* GeRb4S6Tc (P1, triclinic): r2SCAN+rVV10 volume 30.0 Å³ per atom
* Ca2NbO6Yb (Pc, monoclinic): DFT-r2SCAN volume 13.0 Å³ per atom
* Cs3Ce2PuSe6 (C2/m): r2SCAN+rVV10 volume 34.5 Å³ per atom
* GeRuTm (Pnma, orthorhombic): DFT-r2SCAN volume 18.0 Å³ per atom
* WSe4Cl (P-1): r2SCAN+rVV10 volume 24.1 Å³ per atom
* Pd2Zn3 (R-3m, rhombohedral): DFT-r2SCAN volume 14.1 Å³ per atom
* Ti3C2 MXene (P63/mmc): DFT-r2SCAN volume 12.3 Å³ per atom
* Fr2O4Pu (I4/mmm, tetragonal): r2SCAN+U volume 21.5 Å³ per atom
* Cl3NdTb (C2/m, monoclinic): r2SCAN+rVV10 volume 27.0 Å³ per atom
* K2MnCl4F2 (C2/m): r2SCAN+U volume 22.8 Å³ per atom
* Pd3SnY4 (Pmm2, orthorhombic): DFT-r2SCAN volume 23.7 Å³ per atom
* F4K2Pd (C2/m, monoclinic): DFT-r2SCAN volume 17.1 Å³ per atom
* Co5Fe2Ni (I4/mmm, tetragonal): DFT-r2SCAN volume 11.0 Å³ per atom
* Mn4O7 (P-1, triclinic): r2SCAN+U volume 10.0 Å³ per atom
* C8H24Cl2N4 (P21/c, monoclinic): r2SCAN+rVV10 volume 8.5 Å³ per atom [observed: volume = 8.97 Å³/atom (100 K, diffraction)]
* Ba2CuO8P2 (C2/m, monoclinic): r2SCAN+U volume 16.0 Å³ per atom